MACE-MPA-0 (machine-learned potential) predicts that SrZrO3 (space group Amm2) has an atomic volume of 14.9 Å3/atom. As measured, SrZrO3 (Pnma) has a volume of 13.79 Å³/atom (diffraction).
revPBE predicts that CuPt-ordered In₀.₅Ga₀.₅Sb has an energy per atom referenced to the P3m1 structure of -11.60 meV per atom.
r2SCAN gives TiSi2O6 (space group C2) (-1% biaxial strain in the (100) plane) (remark: without LO-TO splitting) a top zone-centre optical mode of 1102 1/cm.
MACE-MPA-0 (machine-learned potential) gives Ta5NbN6 (space group R3) (remark: doubtful: it relaxed to a cell whose proportions differ from the given one's by over 8%) an atomic volume of 12.7 Å3/atom.
PBE predicts that Co (space group Im-3m) has a net spin moment of 1.79 Bohr magnetons per atom. As measured, it has a saturation moment per atom of 1.41 μB (bcc).
PET-OMat-S (machine-learned potential) predicts that CoPtGeSi (space group Pm, no. 6) (+1.5% biaxial strain in the (001) plane, other dimensions held) has a strain-induced change in total energy of 7.449 meV per atom and a mean in-plane stress (negative in compression) of 5.373 GPa.
AM05 gives palladium (-3% biaxial strain in the (001) plane) a DOS within ~0.2 eV of E_F of 2.075 states/eV per atom and a mean Fermi speed of 3.011 10⁵ m/s.
PBEsol predicts that RuIrGeSi (space group P4mm) (remark: without LO-TO splitting) has a top zone-centre optical mode of 395 1/cm.